Computed values

1T-SSeTi by r2SCAN+rVV10 => ΔH<sub>f</sub> -1.41 eV/atom
P<sub>2</sub>SSeSi<sub>2</sub>Ta (Pnma) by r2SCAN => max. atomic moment 0.36 μ_B, spontaneous magnetization 0.00 T, energy advantage of parallel spin alignment over the best alternative arrangement -16 meV per magnetic atom
Li18(AsO5)(AsO4)5 (P1) by r2SCAN+rVV10 => G 37 GPa, E-modulus 95 GPa
monoclinic AlGaO<sub>3</sub> (C2/m) by HSE06 => calculated min. direct gap 5.20 eV, calculated fundamental gap including spin–orbit effects 5.14 eV; vs lab value: AlGaO3 (alloy, R-3c): band gap 6.45 eV (film, XPS energy-loss onset)